Computed values

Formula & Space group & Theory & Volume [Å³/atom] & lab value \\
\hline
Sc6Ni5Ag & Cmmm & r2SCAN meta-GGA & 16.3 & - \\
orthorhombic Pd2PtCu & Cmcm & r2SCAN meta-GGA & 14.3 & - \\
tetragonal CaCu12 & I4/mmm & r2SCAN meta-GGA & 13.0 & - \\
KGeTaS5 & P-1 & r2SCAN meta-GGA & 25.3 & - \\
orthorhombic Ba2Mg3In5 & Ibam & r2SCAN meta-GGA & 29.7 & - \\
tetragonal Ni5Te4 & I4/m & r2SCAN meta-GGA & 18.2 & - \\
orthorhombic La2PtAu & Amm2 & r2SCAN meta-GGA & 26.5 & - \\
trigonal Cs3Ag2PbCl9 & P-3m1 & r²SCAN+rVV10 & 28.8 & - \\
tetragonal ordered Hf3In0.25Al0.75 & P4/mmm & r2SCAN meta-GGA & 20.5 & - \\
orthorhombic Ag6AuZn & Amm2 & r2SCAN meta-GGA & 16.9 & - \\
cubic FrAgCl3 & Pm-3m & r²SCAN+rVV10 & 27.1 & - \\
cubic CuInCr4Te8 & F-43m & r²SCAN+rVV10 & 26.7 & - \\
orthorhombic Sr6Ag5In & Immm & r2SCAN meta-GGA & 30.3 & - \\
In3Ga8Al3 & Immm & r2SCAN meta-GGA & 19.6 & - \\
hexagonal Ag5Cu3F12 & P-62m & r²SCAN+U & 12.9 & - \\
monoclinic Ta2Mo4Ga3C3 & C2/c & r2SCAN meta-GGA & 13.6 & - \\
monoclinic Ca2Ir2Al & C2/c & r2SCAN meta-GGA & 20.8 & - \\
orthorhombic Cm2SnS5 & Pbam & r2SCAN meta-GGA & 21.6 & - \\
monoclinic C4H10Hg2O6P2 & P2_1/c & r²SCAN+rVV10 & 10.3 & volume 10.56 Å³/atom (293 K, diffraction) \\
rhombohedral Ca2LaNiPt8 & R-3m & r2SCAN meta-GGA & 18.1 & - \\
monoclinic Bi7Ru3O18 & Cm & r2SCAN meta-GGA & 13.9 & - \\
CaZrTiIr2 & I-4m2 & r2SCAN meta-GGA & 20.9 & - \\
monoclinic Sr2GeSe4 & P2_1 & r²SCAN+rVV10 & 28.4 & Sr2GeSe4 (Ama2): volume 28.70 Å³/atom (diffraction) \\
BaMnGa2Ge & P4/mmm & r2SCAN meta-GGA & 22.1 & - \\
tetragonal AgCu2GaTe4 & I-42m & r²SCAN+rVV10 & 27.1 & - \\
monoclinic C4H4Cl6Ga2N2 & P2_1/c & r²SCAN+rVV10 & 17.9 & volume 18.30 Å³/atom (123 K, diffraction) \\
tetragonal MnFeZn6 & P4/mmm & r2SCAN meta-GGA & 13.4 & - \\
MgTi4N2S & P-6m2 & r2SCAN meta-GGA & 13.4 & - \\
Sr2GaSn3 & Cm & r2SCAN meta-GGA & 30.1 & - \\
monoclinic CuMg2Ta2O8 & C2/c & r2SCAN meta-GGA & 11.1 & - \\
C14H20O4 & P-1 & r²SCAN+rVV10 & 7.4 & - \\
tetragonal SrCu9Si4 & I4/mcm & r2SCAN meta-GGA & 13.5 & volume 13.78 Å³/atom (diffraction) \\